Calculated properties

HfTi₃C₂N₂ [Pmmm]
functional: r²SCAN
unit-cell parameter a: 3.097 Å
lattice parameter b: 4.342 Å
c: 6.208 Å
calculated density: 7.442 g/cm³
mean nearest-neighbour distance: 2.152 Å

Sr₆Bi₃IBr₂ [C2/m], +4.5% (001) biaxial strain
functional: r²SCAN
strain energy per atom: 21.43 meV atom⁻¹
average in-plane stress (tensile positive): 1.846 GPa

InGa4N5 [I-4]
functional: PBEsol
lowest q = 0 optical phonon frequency ν_opt (minus sign if imaginary): 155.7 cm⁻¹

AlBN₂ [R3m], at 6 gigapascals
functional: LDA
atomic volume: 7.8 Å^3/atom

NbIrSi [F-43m]
functional: HSE06
computed minimum direct energy gap: 1.770 eV

YLu2F3Br6 [C2/m]
functional: LDA
computed energy gap: 3.39 eV

HfTiNb₂Ge₂ [I4mm]
functional: PBEsol
K_0: 158 GPa

ZrTi₅C₆ [P4/mmm]
functional: HSE12
density of states within about 0.4 eV of the Fermi energy: 0.091 states/eV per atom

HfTaNbC₃ [I4mm]
functional: PBEsol
remark: without LO-TO splitting
highest-frequency Γ mode without LO–TO splitting: 645 cm⁻¹

Ca₆Se₃O₂ [C2/m], -0.5% (001) biaxial strain
functional: r2SCANh
atomic volume: 22.5 Å^3/atom

delta-NbNi₃, uniaxial strain ε = +1% along [010]
functional: r²SCAN
lowest q = 0 optical phonon frequency ν_opt (minus sign if imaginary): 142.9 cm⁻¹

Co2B [C2/m]
functional: HSE06
remark: doubtful
atomic volume: 9.4 Å^3/atom
experimental value: Co2B (I4/mcm): volume 8.85 Å³/atom (diffraction)

ZrNi₂B₂ [I4/mmm]
functional: r²SCAN
density of states within about 0.2 eV of the Fermi energy: 0.532 states/eV per atom
unscreened plasma energy averaged over polarisation directions: 4.844 eV
basal-plane Drude plasma energy ħω_p: 3.898 eV
bare c-axis plasma frequency ω_p,c: 6.324 eV
ρ_0λ averaged over transport directions: 9.909 10⁻¹⁶ Ω m²
resistivity–mean free path product in the basal plane: 13.00 10⁻¹⁶ Ω m²

MoRh₂ [P6₃/mmc]
functional: PBEsol
density of states within about 0.2 eV of the Fermi energy: 1.014 states/eV per atom
G_H: 84.31 GPa
VRH-averaged elastic modulus E: 230.3 GPa
C11: 467.8 GPa
C12: 263.5 GPa
C13: 162.2 GPa

Pt₅GaP [P4/mmm], -4.5% uniaxial deformation along [110], cell otherwise fixed
functional: SevenNet-l3i5 (machine-learned potential)
strain energy per atom: 35.26 meV atom⁻¹
uniaxial stress (+ tensile, − compressive): -17.76 GPa

CdIn₂S₄ (cadmium indium sulfide) [I4̄], constrained to the CdGa₂S₄ lattice
functional: LAK
computed minimum direct energy gap: 2.425 eV
experimental value: unstrained CdIn2S4 (Fd-3m): smallest direct gap 2.47 eV (300 K, photovoltaic effect)

Ag₂B₂TeS₂Se [C2]
functional: HSE06
computed minimum direct energy gap: 2.303 eV

FeAs2 [Pnnm]
functional: PBEsol+DMFT
largest long-lived d-shell local moment in the paramagnetic state: 0.304 μ_B
instantaneous d-shell moment (maximum over sites): 1.651 μ_B

LiYSe₂ [P4/mmm]
functional: PBEsol
E_form: -1.64 eV per atom

NaGaSi [P6₃/mmc]
functional: PBEsol
remark: doubtful: the gap is so narrow that the bands may be inverted
hole eff. mass (directional harmonic avg.): 0.181 m_0

LuN [F-43m]
functional: r²SCAN
computed energy gap: 2.64 eV
experimental value: LuN (rock-salt, Fm-3m): band gap 1.55 eV

CsLaSSe [R3m]
functional: EV93
electron effective mass: 0.72 m_0

NaMgRhH6 [F-43m]
functional: mBEEF
hole eff. mass (directional harmonic avg.): 0.819 m_0

ZnSc₃Ru₂ [P4/mmm]
functional: WC
E_form: -0.58 eV per atom

Sr₂SnO₄ (strontium orthostannate) [P2₁/m], at 4 gigapascals
functional: evGW0@r2SCAN
computed energy gap: 4.92 eV
experimental value: Sr2SnO4 (Cmce) at ambient pressure: optical gap 4.6 eV (roughly, at an unstated temperature, by optical absorption)

RbK₄CuO₂S [P4/mmm]
functional: MGGAC
electron effective mass: 1.29 m_0

Ti₄CoCu₃ [P4mm]
functional: r²SCAN
unit-cell parameter a: 4.310 Å
c: 5.960 Å
calculated density: 6.617 g/cm³
mean nearest-neighbour distance: 2.526 Å

CsKRb2Mg4P4 [I4mm]
functional: r²SCAN
hole eff. mass (directional harmonic avg.): 0.799 m_0

BaMgAg [P4/nmm]
functional: HSE12s
atomic volume: 33.2 Å^3/atom

BaCdPt2In [F222]
functional: AM05
E_form: -0.55 eV per atom

Ni2SnSb [P-6m2], +1.2% biaxial strain in the (0001) plane
functional: LDA
density of states within about 0.2 eV of the Fermi energy: 0.511 states/eV per atom
Fermi velocity averaged over the Fermi surface: 6.431 10⁵ m/s

FrNaHgS₂ [I4̄m2]
functional: PBEsol
computed minimum direct energy gap: 0.772 eV